Simulation summary

Br4CuIn (space group No. 12)
functional: rev-vdW-DF2
calculated electronic band gap: 0.3 eV

NbTiMoCo (space group P4mm)
functional: PBEsol
electronic DOS in a window of about ±0.2 eV centered on the Fermi energy: 0.841 states/eV per atom
Fermi velocity averaged over the Fermi surface: 2.473 10⁵ m/s

hcp Ru (space group P63/mmc)
functional: r2SCAN
volume per atom: 14 Å³/atom
experiment: volume 13.57 Å³/atom (diffraction)

C54H58Sn2 (space group No. 2)
functional: MGGAC
remark: doubtful
electron effective mass m*: 1.27 m0

B2Pd3Yb (space group No. 191)
functional: PBEsol
remark: 4f levels left out
calculated electronic band gap: 0.0 eV

CdLi2STe (space group No. 156)
functional: r2SCAN
volume per atom: 22 Å³/atom

WMo3S6Se2 (space group Imm2)
functional: r2SCAN+D3(BJ)
electron effective mass m*: 0.62 m0

α-PbO (space group P4/nmm), +6.75% shear strain between [100] and [001]
functional: HSE06
remark: doubtful
direction-averaged hole mass m_h (harmonic mean): 2.295 m0

NiPdPtSi3 (space group No. 99), 20 GPa
functional: PBEsol
electronic DOS in a window of about ±0.2 eV centered on the Fermi energy: 0.266 states/eV per atom

Heusler Fe2MnSi, (001) in-plane biaxial strain of +2%, no out-of-plane cell relaxation
functional: CHGNet 0.3.0 (machine-learned potential)
energy difference ΔE with respect to the unstrained lattice: 8.935 meV atom⁻¹
⟨σ_∥⟩ (tension positive): 7.496 GPa

Hf3SSeTe4 (space group No. 156), (0001) plane strained biaxially by -1.6%
functional: rev-vdW-DF2
electronic DOS in a window of about ±0.2 eV centered on the Fermi energy: 0.283 states/eV per atom
energy difference ΔE with respect to the unstrained lattice: 4.386 meV atom⁻¹
⟨σ_∥⟩ (tension positive): -1.687 GPa

Al3Se2Te2 (space group No. 12)
functional: PBEsol
electronic DOS in a window of about ±0.2 eV centered on the Fermi energy: 0.218 states/eV per atom
G_H: 30.49 GPa
Young's modulus (Voigt–Reuss–Hill average): 76.70 GPa
Poisson's ratio (Voigt–Reuss–Hill average): 0.258
v_L (polycrystal): 4.277 km s⁻¹
speed of sound (shear waves, polycrystal): 2.443 km s⁻¹

Rh2Pd3 (space group R-3m), +0.8% uniaxial strain along [1-100]
functional: r2SCAN
volume per atom: 15 Å³/atom

C4H3OsO4P (space group No. 9), same cell size and shape as C4H3FeO4P
functional: r2SCAN+rVV10
calculated lowest direct band-gap energy E_dir: 3.338 eV

palmierite-type strontium orthovanadate, +0.75% [1-100] uniaxial strain
functional: r2SCAN
remark: doubtful
direction-averaged hole mass m_h (harmonic mean): 2.148 m0

Ba2Ga3Ge (space group No. 44), same cell size and shape as Ba2Si3Ge
functional: PBEsol
avg. NN distance r_NN: 2.751 angstrom
mean Ga-site bond distance (CN = 3): 2.427 angstrom

AsCaO8PSr2 (space group No. 160)
functional: mBEEF
photon energy at which the absorption coefficient reaches 10 μm⁻¹: 6.470 eV
reflectance at 589 nm: 7.684 %
n(589 nm): 1.767
optical constant k at λ = 589 nm: 0.000
n(193 nm): 2.198
optical constant k at λ = 193 nm: 0.140

Ag2Gd2In (space group No. 127)
functional: PET-OMat-S (machine-learned potential)
compression modulus: 58 GPa

Ag2Br6Te (space group No. 148)
functional: HSE06+D3(BJ)
volume per atom: 28 Å³/atom

silicon pyrophosphate (space group No. 176), (0001) plane strained biaxially by -1%
functional: revTPSS
electron effective mass m*: 0.53 m0

MoNb2S8Ta (space group No. 187)
functional: rev-vdW-DF2
calculated electronic band gap: 0.0 eV

ordered Si2.5Sn1.5C (space group No. 8)
functional: r2SCAN
formation enthalpy: 0.4 eV/atom

zinc blende beryllium selenide, (111) plane strained biaxially by -3%
functional: r2SCAN
volume per atom: 16 Å³/atom

B2Cu2S3Se (space group No. 7), +1.5% [100] uniaxial strain
functional: r2SCAN
lattice constant a: 5.873 angstrom
cell length b: 7.134 angstrom
unit-cell parameter c: 5.855 angstrom
mass density: 4.533 g cm⁻³
avg. NN distance r_NN: 2.040 angstrom
shortest S nearest-neighbour distance: 1.936 angstrom